With HSE06, we obtain for a neutral O interstitial in VPt12Au3 (space group P4/mmm) (32-atom cell) a density of states within about 0.4 eV of the Fermi level of 0.693 states/eV per atom. With HISS, we obtain for KSbSr (space group P6₃/mmc, no. 194) (remark: doubtful) a mean electron effective mass of 0.32 electron masses. Calculations on InY₂Zn (space group P4/mmm, no. 123) with r2SCAN yield a density of states within about 0.2 eV of the Fermi level of 0.643 states/eV per atom and a mean Fermi velocity of 3.809 10⁵ m/s. With WC, we obtain for Ta₂Ti (space group P6₃/mmc, no. 194) (remark: doubtful: it includes the strain energy of another functional's geometry) a formation energy of 0.16 eV per atom. With r2SCAN, we obtain for HfIrGa5 (space group P4/mmm) a lattice constant a of 4.220 Å and a lattice constant c of 6.623 Å. Calculations on La₂NiO₆Ru(010) (space group P2₁/c, no. 14) (5.6-Å-thick slab) with r2SCAN+rVV10 yield an electron affinity of 3.97 eV. With PBEsol, we obtain for a Ge_Al center (next to 3 Ni and 3 Pd) in Al₂Ni₃PdZr₂ (space group P3m1, no. 156) (1/8 substitution) a density of states within about 0.4 eV of the Fermi level of 0.597 states/eV per atom. Calculations on ordered Hf₁.₅Zr₀.₅Au₂In (space group Amm2, no. 38) with MACE-MPA-0 (machine-learned potential) yield a bulk modulus of 129 GPa. Calculations on a neutral Se vacancy (site 7 of 7) in Zn8SSe7 (space group P3m1) (48-atom cell) with HSE06 yield a calculated widest gap near the Fermi level of 2.446 eV and a calculated gap between filled and empty levels of 2.446 eV. Calculations on GaS₈Ti₂V₂(110) (space group Imm2, no. 44) (4.8-Å-thick slab) with r2SCAN yield an electron affinity of 5.00 eV. With SCAN+rVV10, we obtain for a Sn_Ge center in CGeSi₈ (space group Cm, no. 8) (1/4 substitution) a calculated gap between filled and empty levels of 0.000 eV. Calculations on MoSi₂V₂ (space group P4/mbm, no. 127) with r2SCAN-L yield a density of states within about 0.4 eV of the Fermi level of 0.798 states/eV per atom. Calculations on monazite-type O₄PbSe with MACE-MPA-0 (machine-learned potential) yield a volume of 16.1 Å³ per atom. Measurements on O4PbSe (P21/c) find a volume of 14.95 Å³/atom (diffraction). With r2SCAN+D3(BJ)-ATM, we obtain for the (101) surface of Lu2BiO2 (space group I4/mmm) (3.6 Å film) a density of states within about 0.2 eV of the Fermi level of 0.319 states/eV per atom. Calculations on Ir₂TaTi (space group P4/mmm, no. 123) with HISS yield a calculated band gap of 0.00 eV. Calculations on AlC₂Zr₃ MAX phase (space group P6₃/mmc, no. 194) with r2SCAN+D3(BJ)+SOC yield a density of states within about 0.4 eV of the Fermi level of 0.275 states/eV per atom.